Calculated properties

r²SCAN predicts that BaAu4Se3 (space group Cmcm) has an average volume per atom of 24.1 Å³ per atom.
r²SCAN gives Pb2MgSn2Te5 (space group R-3m, rhombohedral) an average volume per atom of 32.2 Å³ per atom.
optB88-vdW gives PdHF6 (space group C2/m, monoclinic) (-1.5% biaxial strain parallel to (001)) an average volume per atom of 11.3 Å³ per atom.
GGA-PBEsol predicts that Sc4Au3Cu (space group P4/mmm, tetragonal) has an average volume per atom of 18.4 Å³ per atom.
GGA-PBEsol gives Mg4Rh2IrAu (space group R-3m, rhombohedral) an average volume per atom of 15.1 Å³ per atom.
GFN1-xTB (tight binding) gives Pd7Al (space group I4/mmm, tetragonal) (-0.8% biaxial strain parallel to (001)) an average volume per atom of 15.3 Å³ per atom.
PET-OMAD-S (machine-learned potential) gives wurtzstannite copper zinc germanium sulfide an average volume per atom of 18.2 Å³ per atom.
N12 predicts that TbOF (space group Cmme, orthorhombic) has an average volume per atom of 11.8 Å³ per atom.
GGA-PBEsol predicts that Cs2SnF6 (cesium hexafluorostannate) (space group Fm-3m, cubic) has an average volume per atom of 21.0 Å³ per atom.
GGA-PBEsol predicts that CsNa2SbSe4 (space group I-42m) (+1.6% uniaxial strain along [100]) has an average volume per atom of 33.1 Å³ per atom.
HSE12+SOC predicts that La12Zn3Al (space group P4/mmm, tetragonal) has an average volume per atom of 31.5 Å³ per atom.
r2SCAN+SOC predicts that Pt2Cu (space group Fd-3m) has an average volume per atom of 16.2 Å³ per atom.
r²SCAN gives In2SnSe (space group Fdd2) an average volume per atom of 33.2 Å³ per atom.
r²SCAN gives Zr2HgAl (space group Cmmm) an average volume per atom of 20.2 Å³ per atom.
HSE gives YSeF (yttrium fluoroselenide) (space group P63/mmc, hexagonal) an average volume per atom of 21.4 Å³ per atom. Experimentally, YSeF (Pnma) has a volume of 21.28 Å³/atom (diffraction).
HSE gives CoNi2AuIn2 (space group P-4m2) (remark: not the ground state) an average volume per atom of 16.0 Å³ per atom.